InBP2 in P-4m2; PBEsol; Debye temperature from elastic constants: 436.7 K
zinc-blende GaSb in F-43m, -2% uniaxial strain along [001]; PBEsol; Debye temperature from elastic constants: 255.4 K; vs expt.: unstrained GaSb (zincblende, F-43m): Debye temperature 266 K (300 K)
TiAgCuAl in P4mm, No. 99; PBEsol; Debye temperature from elastic constants: 374.6 K
TiSiCN in P4/mmm, No. 123; PBEsol; Debye temperature from elastic constants: 893.6 K
B3N2As in I-4m2, No. 119; PBEsol; Debye temperature from elastic constants: 1133 K
AgCu2Al in P-3m1, No. 164; r2SCAN; Debye temperature from elastic constants: 328.6 K
hcp ruthenium in P63/mmc, No. 194; PBEsol; Debye temperature from elastic constants: 582.5 K; vs expt.: Debye temperature 555 K (compiled low-temperature limit)
wurtzite zinc sulfide, started as wurtzite; PET-OMAD-S (machine-learned potential); Debye temperature from elastic constants: 358.2 K; vs expt.: ZnS (zincblende, F-43m): Debye temperature 315 K
YGaN2 in P-4m2, No. 115; PBEsol; Debye temperature from elastic constants: 340.8 K
bct tin in I4/mmm, No. 139; RPBE; Debye temperature from elastic constants: 90.91 K; vs expt.: Sn (white, I41/amd): Debye temperature 195 K (calorimetric, low-temperature limit)
TiSi2C3 in I-4m2, No. 119; LDA; Debye temperature from elastic constants: 729.1 K
Cs4I3Cl in Im-3m, No. 229; PBEsol; Debye temperature from elastic constants: 126.8 K; m_h* (harmonic average over directions): 0.773 m_e
HfZrCAs in P3m1, No. 156; PBEsol; Debye temperature from elastic constants: 303.7 K
IrCu in P-6m2; PBEsol; Debye temperature from elastic constants: 345.2 K
WIr2Ti in P4/mmm, No. 123; r2SCAN; Debye temperature from elastic constants: 363.2 K
α-magnesium; PBEsol; Debye temperature from elastic constants: 387.7 K; vs expt.: Debye temperature 318 K (moderate-temperature value)
zinc silicon nitride (ZnSiN2) in R3m, No. 160; vdW-DF; Debye temperature from elastic constants: 645.3 K
scandium monoselenide (ScSe) in P63/mmc, No. 194, on the lattice of ScTe; PBEsol; Debye temperature from elastic constants: 289.0 K
NbRuCo2 in P4/mmm, No. 123; PBEsol; Debye temperature from elastic constants: 519.7 K
CsAu3Te2 in P-3m1, No. 164; PBEsol; Debye temperature from elastic constants: 84.00 K
TiMo2 in I4/mmm; r2SCAN; Debye temperature from elastic constants: 436.4 K
B3PAsSb in Imm2, No. 44; PET-OMAD-S (machine-learned potential); Debye temperature from elastic constants: 589.8 K
hcp thallium, at 1 GPa; PBEsol; Debye temperature from elastic constants: 83.73 K; vs expt.: Tl (hexagonal, P63/mmc) at ambient pressure: Debye temperature 96 K
Al4As3Sb in P3m1, No. 156; PBEsol; Debye temperature from elastic constants: 342.3 K; m_h* (harmonic average over directions): 0.260 m_e